First-principles data

Formula & Symmetry & Case & observed & Functional & Remark & Result \\
\hline
Ag4VFe3O8 & No. 1 & - & - & PBE+U & - & lattice constant a 3.075 Å; lattice constant b 3.086 Å; lattice constant c 25.12 Å \\
Mo2SSe2Te & No. 156 & ε_biax = +1.6% in the (0001) plane & - & MACE-MPA-0+D3(BJ) (machine-learned potential) & without LO-TO splitting & top optical phonon 400 cm⁻¹ \\
high-temperature clinoenstatite (MgSiO3) & - & ε_biax = +3% in the (001) plane & unstrained MgSiO3 (Pbca): volume = 10.39 Å³/atom (diffraction) & r²SCAN & - & volume 11 Å³ per atom \\
breithauptite (NiSb) & P63/mmc & - & volume = 17.28 Å³/atom (diffraction) & PET-OMat-S (machine-learned potential) & - & volume 17 Å³ per atom \\
CuScI3Br & No. 8 & - & - & PBE+D3(BJ) & doubtful & mean electron mass 1.00 electron masses \\
ZnHgBr4 & - & sheet, +1.2% biaxial strain in its plane & - & PBE+D4 & - & hole mass (harmonic mean over directions) 0.833 m_e; energy relative to the unstrained cell 1.468 meV/atom; mean in-plane stress, positive in tension 0.492 N/m \\
rhombohedral KNbO3 & R3m & - & - & r²SCAN & - & calculated band gap 2.7 eV \\
K5Fe2VO6 & No. 122 & - & - & PBE+U & - & calculated gap between filled and empty bands at the mesh's k-points, which can be wider than the band gap (0 if under 0.1 eV) 1.18 eV \\